Simulation summary

With r2SCAN+rVV10, we obtain for InI2F (space group I4/m) a formation energy from the elements of -1.21 eV per atom.
With r2SCAN, we obtain for RhSn (space group P-62m) (no spin) a formation energy from the elements of -0.49 eV per atom.
With r2SCAN+rVV10, we obtain for Na3POS3 (space group Cmc21) a formation energy from the elements of -1.41 eV per atom.
Calculations on Pb2Bi2SiO4(PO4)2 (space group I212121) with r2SCAN+rVV10 yield a formation energy from the elements of -2.12 eV per atom.
Calculations on trigonal Pd₃Mg₂Li₃Ge₃ (space group P3m1, #156) with PBEsol yield a formation energy from the elements of -0.54 eV per atom.
Calculations on hexagonal KCs₃HBr₅ (space group P6₃/m, #176) with r2SCAN+rVV10 yield a formation energy from the elements of -1.70 eV per atom.
With HSE06, we obtain for LaBeGeH (space group P3m1) a formation energy from the elements of -0.77 eV per atom.
With r2SCAN, we obtain for tetragonal Sr(SCN)₂ (strontium thiocyanate) (space group P4̄m2, #115) a formation energy from the elements of -0.49 eV per atom.
Calculations on rhombohedral BiBaPo₈ (space group R3̄m, #166) with r2SCAN+rVV10 yield a formation energy from the elements of -0.30 eV per atom.
Calculations on triclinic ZnV₂O₆ (zinc metavanadate) (space group P1̄, #2) with r2SCAN yield a formation energy from the elements of -2.33 eV per atom.
Calculations on monoclinic LiVO₃ (lithium metavanadate) (space group C2/m, #12) with r2SCAN+rVV10 yield a formation energy from the elements of -2.53 eV per atom.
With r2SCAN, we obtain for CaGaSiH (space group P3m1) a formation energy from the elements of -0.46 eV per atom.
Calculations on orthorhombic CdMgCa (space group Imma, #74) with r2SCAN yield a formation energy from the elements of -0.27 eV per atom.
With r2SCAN+rVV10, we obtain for monoclinic RbSnCl₃ (rubidium tin trichloride) (space group P2₁/m, #11) a formation energy from the elements of -1.68 eV per atom.
Calculations on Ni2Cu2Al (space group I4/mmm) with r2SCAN yield a formation energy from the elements of -0.26 eV per atom.
Calculations on NaZrS2 (space group R-3m) with r2SCAN yield a formation energy from the elements of -1.75 eV per atom.
Calculations on hexagonal In₂HgS₂ (space group P6̄m2, #187) with r2SCAN+rVV10 yield a formation energy from the elements of -0.50 eV per atom.
With r2SCAN+rVV10, we obtain for rhombohedral Hg₁₁Sr₃Te₂ (space group R3̄m, #166) a formation energy from the elements of -0.61 eV per atom.
Calculations on MgZrOs2 (space group Fm-3m) with r2SCAN+rVV10 yield a formation energy from the elements of -0.05 eV per atom.
Calculations on orthorhombic Na₅As₂H (space group Cmc2₁, #36) with r2SCAN yield a formation energy from the elements of -0.48 eV per atom.
Calculations on tetragonal MgLa₂ (space group I4/mmm, #139) with PBEsol yield a formation energy from the elements of -0.04 eV per atom.
With r2SCAN, we obtain for hexagonal Hf₃AlN₂ (space group P6₃/mmc, #194) a formation energy from the elements of -1.41 eV per atom.
Calculations on K2Si2O5 (space group Aea2) with r2SCAN yield a formation energy from the elements of -2.71 eV per atom. Experiment gives K2Si2O5 (γ) a formation enthalpy of -593.5 kcal/mol (298 K).
With r2SCAN+rVV10, we obtain for fluorite-type PtAl2 (space group Fm-3m) a formation energy from the elements of -0.94 eV per atom. Experiment gives it a formation enthalpy of -0.8706 eV/atom (quoted from the de Boer and Pretorius compilations).